With DFT-PBEsol, we obtain for lanthanum niobate [P-4m2, #115] (constrained to the YNbO4 lattice) an electron effective mass m* of 0.75 m_0.
With DFT-r2SCAN, we obtain for K2TiCl6 [P21/c] (remark: doubtful) an electron effective mass m* of 2.93 m_0.
Calculations on Ge3ZrTi2O9 [P4/mmm, #123] with DFT-r2SCAN yield an electron effective mass m* of 0.29 m_0.
Calculations on B2NP [R3m, #160] with optB88-vdW yield an electron effective mass m* of 0.42 m_0.
With DFT-PBEsol, we obtain for NaLiNb2O6 [R3] (-2.4% uniaxial strain along [0001], other dimensions held) an electron effective mass m* of 1.27 m_0.
Calculations on silica [Pna21, #33] (+1.5% (001) biaxial strain) with DFT-PBE yield an electron effective mass m* of 0.56 m_0. Measurements on SiO2 (amorphous) find an electron mass of 0.5 m_e (film, tunnelling effective mass, thermally grown thin oxide, Fowler-Nordheim tunnelling).
With PBE+D2, we obtain for ordered ZrBr2.5Cl1.5 [P1, #1] (+2.4% (010) biaxial strain) (remark: doubtful) an electron effective mass m* of 3.05 m_0.
With DFT-r2SCAN, we obtain for HfSi2N4 [Imma, #74] an electron effective mass m* of 0.39 m_0.
Calculations on SnSi5 [P21/m, #11] (+2% equibiaxial strain in (001), other strain components zero) with DFT (LDA) (remark: doubtful: the gap is so narrow that the bands may be inverted) yield an electron effective mass m* of 0.32 m_0.
Calculations on Mg4GeSiO8 [F-43m, #216] with PBEsol+U yield an electron effective mass m* of 0.36 m_0.
Calculations on ordered WS0.5Se1.5 [Pmn21, #31] with PBE+D3(BJ) (remark: doubtful) yield an electron effective mass m* of 0.46 m_0.
Calculations on ordered Sc0.5Al0.5N [R-3m, #166] with DFT-r2SCAN yield an electron effective mass m* of 0.39 m_0.
Calculations on W2Mo2S5Te3 [Cm] (+1.5% biaxial strain in the (010) plane, other dimensions held) with PBE+D3(BJ) (remark: doubtful) yield an electron effective mass m* of 0.69 m_0.
Calculations on ordered In0.5Ga0.5P [R3m, #160] (+2% equibiaxial strain in (0001), other strain components zero) with DFT-PBE yield an electron effective mass m* of 0.04 m_0. As measured, In0.5Ga0.5P (alloy, F-43m) has an electron mass of 0.092 m_e (film, optically detected cyclotron resonance).
With TPSS, we obtain for hexagonal boron nitride an electron effective mass m* of 0.52 m_0.
With LAK, we obtain for BaPbZr2O6 [Pmm2, #25] ([001] axis strained uniaxially by -1.6%) an electron effective mass m* of 0.73 m_0.